When rhombohedral Cs2FH (space group R-3m) (-1.2% uniaxial strain along [0001]) is calculated with HSE06@PBE, the theoretical E_g^dir is 4.487 eV.
When tetragonal bismuth tantalum selenide BiTaSe4 (space group I4_1/a) is calculated with r²SCAN, the theoretical E_g^dir is 0.736 eV.
We ran HSE06@PBE on orthorhombic magnesium zinc oxide MgZn2O3 (space group Cmc2_1) (+4.5% shear strain between [010] and [100]) and found that its theoretical E_g^dir is 3.535 eV. In the lab, MgZn2O3 (alloy, P63mc) shows a band gap of 3.99 eV (film, optical transmission).
When monoclinic hafnium titanate (space group P2_1/m) (+2.4% biaxial strain in the (010) plane) is calculated with PBEsol, the theoretical E_g^dir is 3.338 eV.
When monoclinic yttrium scandium indium nitride Y3Sc4InN8 (space group Pm) (at 6 GPa) is calculated with PBEsol, the theoretical E_g^dir is 0.392 eV.
When rock-salt CaSe (space group Fm-3m) is calculated with HSE06, the theoretical E_g^dir is 4.021 eV. Experiment gives CaSe (Fm-3m) a smallest direct gap of 4.9 eV (NaCl type, single crystal, 2 K, direct gap at X point).
When zinc-blende ZnSe (space group F-43m) (-1% biaxial strain in the (001) plane) is calculated with HSE06@PBE, the theoretical E_g^dir is 2.379 eV. When unstrained ZnSe (F-43m) is measured, the band gap is 2.58 eV (298 K, direct).
When trigonal scandium gallium nitride Sc2GaN3 (space group P-3m1) (-1% biaxial strain in the (0001) plane) is calculated with SCAN, the theoretical E_g^dir is 2.405 eV.
We ran HSE06@PBE on Hf3ZrO8 (space group P-42m) (+0.8% biaxial strain in the (001) plane) and found that its theoretical E_g^dir is 6.368 eV.
When trigonal GeSi (space group P3m1) is calculated with HSEsol, the theoretical E_g^dir is 1.152 eV.
We ran HSE06@PBE on rhombohedral potassium lithium tantalum oxide KLiTa2O6 (space group R3) and found that its theoretical E_g^dir is 4.672 eV.
When trigonal zinc indium sulfide Zn2In2S5 (space group P-3m1) is calculated with PBE+D3(BJ), the theoretical E_g^dir is 0.360 eV. When Zn2In2S5 (IIIa, R3m) is measured, the band gap is 2.62 eV (300 K, direct, E perpendicular to c, reflection).
We ran vdW-DF-cx on MgCdSSe (space group P3m1) (+2.4% biaxial strain in the (10-10) plane, other dimensions held) and found that its theoretical E_g^dir is 1.290 eV.
We ran PBEsol0 on InGaAlAs3 (space group P3m1) (on the lattice of InGaAlSb3) and found that its theoretical E_g^dir is 0.650 eV.
When tetragonal BrNa2PRb2 (space group P4mm) is calculated with PBE, the theoretical E_g^dir is 0.229 eV.
When tetragonal lead palladium fluoride PbPdF4 (space group I4/mcm) is calculated with PBE, the theoretical E_g^dir is 0.976 eV.
We ran RPBE on trigonal C2SiTi (space group P3m1) and found that its theoretical E_g^dir is 1.064 eV.
We ran r2SCAN+rVV10 on tetragonal GeMgO2 (space group P4mm) and found that its theoretical E_g^dir is 2.329 eV.
We ran HSE06@PBE on trigonal SeTeZn2 (space group P3m1) (+2% biaxial strain in the (10-10) plane) and found that its theoretical E_g^dir is 1.006 eV. When unstrained ZnSe0.5Te0.5 (alloy, F-43m) is measured, the band gap is 2.12 eV.
We ran PBE on tetragonal Mo2O12TeW (space group I4mm) (+2% biaxial strain in the (001) plane) and found that its theoretical E_g^dir is 0.697 eV.
We ran r2SCAN+D4 on tetragonal magnesium mercury chloride MgHgCl4 (space group P-4m2) and found that its theoretical E_g^dir is 2.838 eV.
When matlockite-type bismuth(III) oxychloride is calculated with rSCAN, the theoretical E_g^dir is 3.379 eV. In the lab, it shows a smallest direct gap of 3.5 eV (298 K, optical absorption).
When Mg2Cd2HgS5 (space group R3m) is calculated with LAK, the theoretical E_g^dir is 1.628 eV.
When CsRbCl2 (space group P-3m1) (+1% biaxial strain in the (0001) plane) is calculated with GW (G₀W₀@PBE), the theoretical E_g^dir is 7.619 eV.